Sn2Mo2N5F5 in Pm, +0.75% shear strain between [001] and [010]
functional: PET-MAD-S 1.6 (machine-learned potential)
remark: doubtful: the cells may differ in a second way, such as a distortion that only some of them made, so their differences needn't come from the stated change
energy difference ΔE with respect to the unstrained lattice: -35.99 meV atom⁻¹
shear stress τ: 0.116 GPa

SSb2Te2, 2D form, +2.4% biaxial strain in its plane
functional: PBE0@PBE
theoretical direct band gap: 1.979 eV

Co3Fe4Pt in Cmmm, +2% uniaxial strain along [010], other dimensions held
functional: PBE
total magnetic moment per atom: 2.14 μB/atom

HfO6Pb2Ti in P4/mmm
functional: HSE06
theoretical band gap: 2.84 eV

Fe2IrNi3B6 in Amm2
functional: PBE
remark: doubtful: it includes the strain energy of another functional's geometry
formation energy: -0.28 eV atom⁻¹

S3SeTe2Zn6 in P31m
functional: PBE
θD^el: 272.2 K

Ba2O6SnTa in P4/mmm, +3.6% biaxial strain in the (001) plane
functional: PBE
density of states within about 0.2 eV of the Fermi energy: 0.102 states/eV per atom

CdTe2Zn in R3m, -3.6% biaxial strain in the (0001) plane
functional: PBE+D3
conduction-band effective mass: 0.07 m₀

AlTaO4 in P-4m2
functional: PBEsol
remark: without LO-TO splitting
ω_max(Γ): 771 1/cm

CuGeO2 in Cmc21
functional: PBE
theoretical band gap: 0.00 eV

InCo3BiS2 in R-3m, +1.5% biaxial strain in the (0001) plane
functional: PBEsol
a: 5.428 Å
c: 13.12 Å
ρ_calc: 8.405 g cm⁻³
average nearest-neighbor distance: 2.307 Å
distance from indium to the closest atom in its first coordination shell: 2.690 Å
maximum first-shell bond length around indium: 2.690 Å

8H-zinc monosulfide in P63mc, +4.5% uniaxial strain along [0001], other dimensions held
functional: r2SCAN
energy difference ΔE with respect to the unstrained lattice: 17.27 meV atom⁻¹
uniaxial stress (tension positive): 6.087 GPa

OP2Si2 in Cmc21, +2% biaxial strain in the (001) plane, other dimensions held
functional: PBE
average nearest-neighbor distance: 1.914 Å
distance from oxygen to the closest atom in its first coordination shell: 1.688 Å
maximum first-shell bond length around oxygen: 1.688 Å

InN6Sc5 in P2/m, +1% uniaxial strain along [010]
functional: PBE
maximum first-shell bond length around nitrogen: 2.339 Å
average lateral strain: -0.197 %

germanium
functional: PBEsol
cell volume per atom: 22.8 Å³ per atom
lab value: volume 22.64 Å³/atom (298 K, diffraction)

Al5W in P6322
functional: RPBE
theoretical band gap: 0.00 eV